DFT results

- BiSb3SeTe5 (space group R3m): r2SCAN+D4 (remark: doubtful: the gap is so narrow that the bands may be inverted) CBM effective mass 0.16 m0
- cubic PbVO3 (space group Pm-3m), spins alternating (111) planes: r²SCAN density of states N(E) averaged over approximately EF ± 0.4 eV 0.456 states/eV per atom, max. atomic spin moment ms 0.484 μB
- stannite Cu2CdSnSe4 (space group I-42m): MACE-MPA-0 (machine-learned potential) V/N 25.4 A^3/atom; vs observed: volume 24.26 Å³/atom (diffraction)
- CaAl2HfO6 (space group Imm2), +1.2% uniaxial strain along [100]: PBEsol CBM effective mass 1.08 m0
- Hf3ZrO8 (space group P-42m), -2% uniaxial strain along [001]: PBEsol (remark: without LO-TO splitting) ω_max(Γ) 709 cm-1
- fcc ruthenium: PBEsol density of states N(E) averaged over approximately EF ± 0.2 eV 1.050 states/eV per atom, Fermi velocity averaged over the Fermi surface 6.944 10⁵ m/s, polycrystalline shear modulus in the Voigt-Reuss-Hill approximation 204.4 GPa, E_Hill 511.3 GPa, elastic stiffness c11 521.0 GPa, elastic stiffness c12 252.8 GPa; vs observed: Ru (hcp, P63/mmc): Young's modulus 414 GPa (293 K, static); Ru (hexagonal, P63/mmc): shear modulus 170 GPa (293 K)
- Bi2FeAlO6 (space group R3), +1% biaxial strain in the (0001) plane: mBJ (remark: not the ground state) net magnetic moment μ 0.50 Bohr magnetons per atom
- PbSi2 (space group C2/m): PET-OMat-S (machine-learned potential) V/N 26.4 A^3/atom
- HfSeTe, two-dimensional crystal: rSCAN ionisation energy 4.98 eV
- Ge2SSe, two-dimensional crystal, at the lattice parameters of Sn2SSe: HSE06 calculated minimum direct band gap 1.913 eV
- cadmium pyrotantalate (Cd2Ta2O7) (space group Fd-3m), [110] axis strained uniaxially by +3%: PBE calculated minimum direct band gap 2.384 eV
- CdHg2Te5Zn2 (space group Imm2): PBEsol lattice parameter a 4.470 Å, b-axis length 4.473 Å, cell parameter along the c axis 31.70 Å, theoretical density 6.717 g/cm3, ⟨dNN⟩ 2.725 Å, shortest center-to-vertex distance in the Zn coordination polyhedron 2.651 Å